Computed values

- CdZnSn2O6 (R3), +0.75% uniaxial strain parallel to [0001]: PBEsol volume per atom 12.1 Å^3/atom
- ZnSiN2 (R-3m): PBEsol volume per atom 8.6 Å^3/atom
- TeMoO6 (P4/mmm), pressurized to 7.5 GPa: SevenNet-l3i5 (machine-learned potential) volume per atom 13.6 Å^3/atom
- half-Heusler YPtBi: PW91 volume per atom 25.6 Å^3/atom
- Ca3SeTe2 (P-6m2): PET-OMat-S (machine-learned potential) volume per atom 31.0 Å^3/atom
- WMn3Co4P4 (Pm): SevenNet-0 (machine-learned potential) volume per atom 11.5 Å^3/atom
- Co2PtPdSi4 (Pm): PET-OMat-S (machine-learned potential) volume per atom 13.4 Å^3/atom
- cubic GeSe: PET-OMat-S (machine-learned potential) volume per atom 22.8 Å^3/atom [measured: GeSe (Pnma): volume 22.91 Å³/atom (diffraction)]